SevenNet-0 (machine-learned potential) predicts that Pd(Fe) in full-Heusler Co2FeSi (1 of 8 replaced) has a substitution energy of 1.06 eV.
DFT (PBEsol) predicts that the (11-20) surface of Y4InSnC2 (yttrium indium tin carbide) (P-6m2) (7.1 Å thick film) has a work function of 2.43 eV.
DFT (PBEsol) predicts that LuWN3 (lutetium tungsten nitride) (R3c) has a formation energy of -1.05 eV per atom.
HSE06 hybrid DFT predicts that Al4As3CdSbSe (Pm) (remark: doubtful: it includes the strain energy of another functional's geometry) has an energy of mixing from CdAl4As4Se and CdAl4Sb4Se in the R3m structure of 14.53 meV/atom.
HSE06 hybrid DFT predicts that CdZn2Te3 (Cmc21) has a lattice constant a of 13.30 Å, a lattice constant b of 7.683 Å, a lattice constant c of 7.276 Å, a density of 5.592 g/cm³, a mean distance to the nearest neighbour of 2.692 Å and a shortest distance between two atoms of 2.663 Å.
r2SCAN meta-GGA predicts that AsCd2P3Sn2 (C2) has a density of 4.990 g/cm³, a mean distance to the nearest neighbour of 2.548 Å, a lattice constant a of 13.13 Å, a lattice constant b of 5.971 Å, a lattice constant c of 6.000 Å and a β of the conventional cell of 117.0 °.
DD-r2SCANH gives Cl(P) in cubic BP (1 of 27 replaced) a theoretical widest gap near the Fermi level of 0.840 eV. Experimentally, undoped BP (F-43m) has a band gap of 2.0 eV (298 K).
HSE06 hybrid DFT predicts that the (001) surface of intermetallic WPd4 (I4/m) (9.6 Å thick film) has a density of states within about 0.2 eV of the Fermi level of 0.556 states/eV per atom.
rev-vdW-DF2 gives HfCl4 (P2/c) a volume of 26.7 Å³ per atom. When it is measured, the volume is 27.35 Å³/atom (diffraction).
DFT (PBEsol) gives In(Ga) in AgGaGeSe4 (I-4) (1 of 5 replaced) a theoretical widest gap near the Fermi level of 0.982 eV and a theoretical gap between filled and empty levels of 0.982 eV. As measured, undoped Ag0.5Ga0.5Ge0.5Se2 (alloy, I-42d) has a band gap of 1.85 eV (optical absorption).
DFT (PBEsol) gives Ge substituting for O in CuO (P42/mmc) (5% Ge) a density of states within about 0.4 eV of the Fermi level of 0.510 states/eV per atom.
DFT (PBEsol) predicts that the (100) surface of Hg5SeTe4 (I-4) (15.3 Å thick film) has an electron affinity of 4.56 eV.
DFT (PBEsol) predicts that a film, in (110) orientation, of intermetallic Ag3Cu (thickness ≈ 8 Å, indexed as {100} in the underlying cubic cell, Au substituted for the outermost Ag) has a mean distance to the nearest neighbour of 2.673 Å, a height between the outermost atoms of 6.037 Å and a distance from a replaced site to the nearest atom of the rest of the film of 2.631 Å.
HSE06 hybrid DFT predicts that intermetallic Ir2Rh3Pt2 (C2/m) has a volume of 14.1 Å³ per atom.
HSE06 hybrid DFT gives the (100) surface of intermetallic BaSr2Pd2 (Cmc21) (8.9 Å thick film) (remark: doubtful: it includes the strain energy of another functional's geometry) a surface energy of 0.54 J/m².
r2SCAN meta-GGA gives intermetallic Ti6WAl5 (Cmmm) a formation energy of -0.36 eV per atom.
r2SCAN meta-GGA predicts that the (110) surface of intermetallic Sr2InSn (Fm-3m) (8.5 Å thick film) has a density of states within about 0.2 eV of the Fermi level of 0.544 states/eV per atom.
r2SCAN+SOC gives Pd(Ca)^{0} in Ca2Pt3PdSi4 (calcium platinum palladium silicide) (C222) (30-atom supercell, referenced to the pure elements) (remark: doubtful: it includes the strain energy of another functional's geometry) a formation energy of 2.82 eV.
SevenNet-0 (machine-learned potential) gives V(Zn)^{0} (12-fold site) in intermetallic YPd4Zn8 (C2/m) (26-atom supercell, referenced to the pure elements) a formation energy of 1.09 eV.
HSE06 hybrid DFT gives intermetallic Ti3Zn (Pm-3m) a theoretical band gap of 0.00 eV.
HISS gives W(Mo)^{0} in Zr2WMoC4 (zirconium tungsten molybdenum carbide) (P2/m) (supercell of 32 atoms) a density of states within about 0.4 eV of the Fermi level of 0.223 states/eV per atom.
SevenNet-0 (machine-learned potential) predicts that Ge(Te)^{0} in Ge3Sc10Te3 (P-62m) (32-atom supercell, referenced to the pure elements) has a formation energy of -0.09 eV.
r2SCAN meta-GGA predicts that C5Si4Ta (P3m1) has a density of states within about 0.4 eV of the Fermi level of 0.181 states/eV per atom.
DFT (PBEsol) gives PtNi3Ge4 (platinum nickel germanide) (Pm) a bulk modulus of 157 GPa.
r2SCAN meta-GGA predicts that intermetallic CoPt2 (I41/amd) has a volume of 14.2 Å³ per atom.
PET-MAD-S 1.6 (machine-learned potential) gives intermetallic TiRh2Al (I4/mmm) a shear modulus (Hill average) of 66.37 GPa, a Young's modulus (Hill average) of 178.1 GPa, an elastic constant C11 of 276.9 GPa, an elastic constant C12 of 129.5 GPa, an elastic constant C13 of 167.9 GPa and an elastic constant C33 of 208.6 GPa.
DFT-LDA gives P(S) in CoS2Te (R-3m) (dopant: P, 12.5%) a density of states within about 0.4 eV of the Fermi level of 0.587 states/eV per atom.
DFT (PBEsol) gives the (100) surface of InGa2Al3P6 (C2) (5.9 Å film) a surface energy of 0.96 J/m².
DFT (PBEsol) gives HLuOS (P21/m) a bulk modulus of 79 GPa.
vdW-DF3-opt2 gives N substituting for C (next to 3 Hf and 1 Ta) in HfTaSi2C4 (P3m1) (6.25% N) a density of states within about 0.4 eV of the Fermi level of 0.249 states/eV per atom.
r2SCAN meta-GGA predicts that Ta(Nb) in HfNb2C3 (hafnium niobium carbide) (P-3m1) (1 of 8 replaced) has a density of states within about 0.4 eV of the Fermi level of 0.287 states/eV per atom.
r2SCAN+D3(BJ)-ATM predicts that Bi(Ge) in Br2FGeRb (P21/m) (1 of 6 replaced) has a theoretical widest gap near the Fermi level of 1.801 eV and a theoretical gap between filled and empty levels of 1.362 eV.